Simulation summary

A neutral vacancy on the molybdenum sublattice in Mo6PtAl [Pm-3, no. 200] (32-atom supercell, referenced to the pure elements) was studied in DFT-PBEsol, where its formation energy equals 3.2 eV. PbSnSe2 [R-3m, no. 166] was studied in optB88-vdW, where its volume equals 30 Å³/atom. Neutral boron in an interstitial position in TaAs [P-6m2, no. 187] (simulation box of 36 atoms) was studied in DFT-PBEsol, where its density of states within about 0.4 eV of the Fermi level equals 0.242 states/eV per atom. Within DFT-PBE, quartz-type GeO2 (0001) (slab thickness = 9.6 Å) is found to have an electron affinity of 4.8 eV. SnGe2SiO8 [Imm2] was studied in DFT-PBEsol, where its electron effective mass equals 0.25 m_e. Neutral interstitial nitrogen in HfTi3N4 [R-3m, no. 166] (simulation box of 32 atoms) was studied in DFT-r2SCAN, where its largest shift of a host atom equals 0.662 Å. Within SevenNet-0 (machine-learned potential), Na2LiAlF6 [Fm-3m, no. 225] is found to have a volume of 11 Å³/atom. In experiments on Na2LiAlF6 (P21/c), the volume is 10.65 Å³/atom (diffraction). Within SevenNet-l3i5 (machine-learned potential), MoAl2 [Cmmm] is found to have a formation energy of -0.2 eV/atom. Within DFT-r2SCAN, SrCu2O2 [I41/amd, no. 141] is found to have a calculated widest gap near the Fermi level of 2.137 eV and a calculated gap between filled and empty levels of 2.137 eV. In experiments on it, the band gap is 3.3 eV (tetragonal, direct). SrCaSi (010) [Pnma, no. 62] (slab thickness = 4.9 Å) was studied in DFT-PBE, where its work function equals 1.8 eV. Within DFT-r2SCAN, the (100) face of lautite (CuAsS) (slab thickness = 5.6 Å) is found to have a calculated band gap of 0.5 eV. A two-dimensional crystal of SbVS4 [P2/m, no. 10] (1L) was studied in PBE+D3(BJ) (remark: doubtful), where its density of states within about 0.2 eV of the Fermi level equals 0.355 states/eV per atom. Li2SeS [P63mc, no. 186] was studied in DFT (LDA), where its volume equals 17 Å³/atom. Within PBE+D3(BJ), the (100) surface of GeSiO4 [P21] (4.4 Å film) (remark: doubtful: it includes the strain energy of another functional's geometry) is found to have a surface energy of 0.6 J/m2. IrPd2NiGe2 (100) [P4/nmm, no. 129] (slab thickness = 3.7 Å) was studied in DFT-PBEsol, where its density of states within about 0.2 eV of the Fermi level equals 0.721 states/eV per atom. Al2O3 (11-20) [R3m, no. 160] (slab thickness = 6.0 Å) was studied in HSE06@PBE, where its electron affinity equals 2.2 eV. In the lab, Al2O3 (phase not stated) shows an electron affinity of 1.92 eV. Within DFT-PBE, HfZrC2 (110) [P4/mmm, no. 123] (slab thickness = 7.0 Å) is found to have a density of states within about 0.2 eV of the Fermi level of 0.164 states/eV per atom. Within PW91, Ta2O5 [Cmmm, no. 65] is found to have a calculated smallest direct gap of 2.801 eV. Experimentally, Ta2O5 (Amm2) has a band gap of 4.0 eV (powder, diffuse reflectance). Within MS2, neutral antisite silicon on the tin sublattice in GeSiCSn [P63mc, no. 186] (32-atom supercell, referenced to the pure elements) (remark: doubtful: it includes the strain energy of another functional's geometry) is found to have a formation energy of 0.1 eV. Within PBE+D3(BJ), HfSTe [P3m1, no. 156] is found to have a density of states within about 0.2 eV of the Fermi level of 0.223 states/eV per atom and a mean Fermi velocity of 3.856 10⁵ m/s. Within DFT-PBEsol, Hf2ZrMoO8 [Amm2, no. 38] is found to have a largest spin moment on one atom of 1.657 μB. Mg2CdO3 (010) [Immm, no. 71] (slab thickness = 9.0 Å) was studied in revPBE, where its ionization potential equals 4.7 eV. Within DFT-PBEsol, the (110) surface of zinc-blende AlP [F-43m] (7.7 Å film) is found to have an electron affinity of 4.5 eV. Lanthanum on the zirconium site in ZrSiC2 [P63mc, no. 186] (substituted fraction x = 1/8) was studied in DFT-PBE, where its substitution energy equals 2.7 eV.